1. α-GeTe: DFT (PBEsol) C13 25.97 GPa, C33 56.84 GPa, C44 41.55 GPa, Voigt-Reuss-Hill Poisson ratio ν_VRH 0.198, polycrystalline P-wave velocity 3.741 km/s, polycrystalline shear wave velocity 2.296 km/s [experimental value: Poisson's ratio = 0.27 (resonant ultrasound spectroscopy at room temperature), longitudinal speed of sound = 3.3 km/s (polycrystal, resonant ultrasound spectroscopy), transverse speed of sound = 1.8 km/s (polycrystal, resonant ultrasound spectroscopy)]
2. WC-type TaC (P-6m2): DFT (PBEsol) C13 150.9 GPa, C33 785.0 GPa, C44 86.02 GPa, Voigt-Reuss-Hill Poisson ratio ν_VRH 0.297, polycrystalline P-wave velocity 5.982 km/s, polycrystalline shear wave velocity 3.212 km/s [experimental value: TaC (face centered cubic, Fm-3m): Poisson's ratio = 0.24]
3. rhombohedral AlBNSb (R3m): DFT (LDA) C13 57.68 GPa, C33 272.0 GPa, C44 36.71 GPa, Voigt-Reuss-Hill Poisson ratio ν_VRH 0.287, polycrystalline P-wave velocity 6.285 km/s, polycrystalline shear wave velocity 3.437 km/s
4. rhombohedral AlLaO3 (R-3c), at p = 3 GPa: DFT (PBEsol) C13 107.4 GPa, C33 429.3 GPa [experimental value: AlLaO3 (R-3c) at ambient pressure: C13 = 93 GPa (Brillouin scattering and ultrasound), C33 = 411 GPa (Brillouin scattering and ultrasound)]
5. tetragonal W3Nb (P4/mmm): DFT (PBEsol) C13 183.6 GPa, C33 491.7 GPa, C44 115.7 GPa, direction-averaged Drude plasma frequency 7.317 eV, in-plane Drude plasma frequency 7.281 eV, c-axis Drude plasma frequency 7.389 eV
6. tetragonal Al2CuIr (P4/mmm): DFT (r2SCAN) C13 151.2 GPa, C33 229.0 GPa, C44 124.9 GPa, direction-averaged Drude plasma frequency 5.659 eV, in-plane Drude plasma frequency 5.123 eV, c-axis Drude plasma frequency 6.600 eV
7. RhAgCu2 (P3m1): DFT (PBEsol) C13 108.7 GPa, C33 282.1 GPa, C44 44.22 GPa, direction-averaged Drude plasma frequency 6.645 eV, in-plane Drude plasma frequency 7.098 eV, c-axis Drude plasma frequency 5.629 eV
8. hexagonal SnRbAs (P63mc): DFT (LDA) C13 18.36 GPa, C33 48.15 GPa, C44 19.60 GPa, Voigt-Reuss-Hill Poisson ratio ν_VRH 0.246, polycrystalline P-wave velocity 3.381 km/s, polycrystalline shear wave velocity 1.963 km/s
9. tetragonal Mo3Nb (P4/mmm): DFT (r2SCAN) C13 144.9 GPa, C33 454.2 GPa, C44 85.12 GPa, direction-averaged Drude plasma frequency 7.646 eV, in-plane Drude plasma frequency 7.664 eV, c-axis Drude plasma frequency 7.611 eV
10. trigonal Ni2Ti3 (P-3m1): DFT (PBEsol) C13 114.6 GPa, C33 182.8 GPa, C44 36.91 GPa, maximum local spin moment 0.511 Bohr magnetons, direction-averaged Drude plasma frequency 3.300 eV, in-plane Drude plasma frequency 3.273 eV
11. SbCuS2 (P3m1): DFT (PBEsol) C13 57.88 GPa, C33 132.2 GPa, C44 26.00 GPa, Voigt-Reuss-Hill Poisson ratio ν_VRH 0.334, polycrystalline P-wave velocity 4.865 km/s, polycrystalline shear wave velocity 2.430 km/s [experimental value: SbCuS2 (Pnma): longitudinal speed of sound = 3.13 km/s (single crystal, ultrasound)]
12. NiAs-type BiPt (P63/mmc): DFT (PBEsol) C13 88.96 GPa, C33 229.2 GPa, C44 34.44 GPa, Voigt-Reuss-Hill Poisson ratio ν_VRH 0.376, polycrystalline P-wave velocity 3.356 km/s, polycrystalline shear wave velocity 1.494 km/s
13. tetragonal CuRu2Ti (P4/mmm): DFT (PBEsol) C13 225.6 GPa, C33 266.6 GPa, C44 155.8 GPa, direction-averaged Drude plasma frequency 5.139 eV, in-plane Drude plasma frequency 5.112 eV, c-axis Drude plasma frequency 5.193 eV
14. tetragonal IrCu2Nb (P4/mmm): DFT (PBEsol) C13 182.5 GPa, C33 226.2 GPa, C44 81.06 GPa, direction-averaged Drude plasma frequency 5.497 eV, in-plane Drude plasma frequency 6.172 eV, c-axis Drude plasma frequency 3.803 eV
15. tetragonal TiPbO3: DFT (PBEsol) C13 75.51 GPa, C33 52.12 GPa, C44 56.53 GPa, Voigt-Reuss-Hill Poisson ratio ν_VRH 0.259, polycrystalline P-wave velocity 4.246 km/s, polycrystalline shear wave velocity 2.421 km/s [experimental value: C13 = 99 GPa (single crystal, Brillouin scattering), C33 = 70 GPa (single crystal, Brillouin scattering), C44 = 65 GPa (perovskite, 300 K, Brillouin scattering), Poisson's ratio = 0.2 (tetragonal perovskite)]
16. TiAgPt2 (P-6m2): DFT (r2SCAN) C13 122.7 GPa, C33 253.7 GPa, C44 32.65 GPa, Voigt-Reuss-Hill Poisson ratio ν_VRH 0.374, polycrystalline P-wave velocity 3.977 km/s, polycrystalline shear wave velocity 1.784 km/s
17. trigonal MoRuCSi (P3m1): DFT (PBEsol) C13 271.7 GPa, C33 361.8 GPa, C44 129.1 GPa, direction-averaged Drude plasma frequency 3.902 eV, in-plane Drude plasma frequency 4.291 eV, c-axis Drude plasma frequency 2.978 eV
18. rhombohedral Mg2PI (R-3m): DFT (PBEsol) C13 20.97 GPa, C33 79.92 GPa, C44 16.10 GPa, Voigt-Reuss-Hill Poisson ratio ν_VRH 0.266, polycrystalline P-wave velocity 4.747 km/s, polycrystalline shear wave velocity 2.680 km/s
19. α-BiLi: DFT (PBEsol) C13 25.69 GPa, C33 43.09 GPa, C44 9.45 GPa, Voigt-Reuss-Hill Poisson ratio ν_VRH 0.341, polycrystalline P-wave velocity 2.732 km/s, polycrystalline shear wave velocity 1.342 km/s
20. tetragonal Cd2STe (P-4m2): DFT (PBEsol) C13 43.58 GPa, C33 60.21 GPa, C44 19.44 GPa, Voigt-Reuss-Hill Poisson ratio ν_VRH 0.365, polycrystalline P-wave velocity 3.581 km/s, polycrystalline shear wave velocity 1.653 km/s
21. tetragonal AlGa2PSb2 (I-4m2): DFT (PBEsol) C13 43.96 GPa, C33 95.15 GPa, C44 41.60 GPa, Voigt-Reuss-Hill Poisson ratio ν_VRH 0.261, empirically estimated Vickers hardness 5.160 GPa, polycrystalline P-wave velocity 4.728 km/s
22. hexagonal Lu (P63/mmc): DFT (PBEsol) C13 23.96 GPa, C33 103.8 GPa, C44 34.06 GPa, Voigt-Reuss-Hill Poisson ratio ν_VRH 0.218, polycrystalline P-wave velocity 3.051 km/s, polycrystalline shear wave velocity 1.833 km/s [experimental value: C13 = 28.1 GPa (hcp, single crystal, 147.4 K), C33 = 80.86 GPa (hcp, single crystal, 300 K, adiabatic), C44 = 26.79 GPa (hcp, single crystal, 300 K), Poisson's ratio = 0.261 (polycrystal, 295 K), longitudinal speed of sound = 2.765 km/s (293 K), transverse speed of sound = 1.574 km/s (293 K)]
23. wurtzite AlN (P63mc), at 6 GPa: DFT (PBEsol) C13 130.6 GPa, C33 374.3 GPa, C44 112.3 GPa, Voigt-Reuss-Hill Poisson ratio ν_VRH 0.274, polycrystalline P-wave velocity 10.72 km/s, polycrystalline shear wave velocity 5.981 km/s [experimental value: AlN (P63mc) at ambient pressure: C44 = 124.6 GPa (single crystal, 300 K), longitudinal speed of sound = 10400 m/s (single crystal, thickness extensional mode), transverse speed of sound = 6.4 km/s (from the single-crystal elastic constants); AlN (hexagonal, P63mc) at ambient pressure: C33 = 395 GPa (single crystal, 298 K), Poisson's ratio = 0.25 (ceramic); AlN (wurtzite, P63mc) at ambient pressure: C13 = 99 GPa (298 K)]
24. anatase TiO2 (I41/amd), at 2.5 GPa: DFT (PBEsol) C13 154.4 GPa, C33 194.3 GPa, C44 43.97 GPa, Voigt-Reuss-Hill Poisson ratio ν_VRH 0.366, polycrystalline P-wave velocity 8.340 km/s, polycrystalline shear wave velocity 3.833 km/s [experimental value: TiO2 (P42/mnm) at ambient pressure: Poisson's ratio = 0.28 (296 K, purity 99.6%, sample density 4.01 g/cm3); TiO2 (phase not stated) at ambient pressure: transverse speed of sound = 5.13 km/s (298 K); TiO2 (rutile, P42/mnm) at ambient pressure: longitudinal speed of sound = 9.15 km/s (polycrystal)]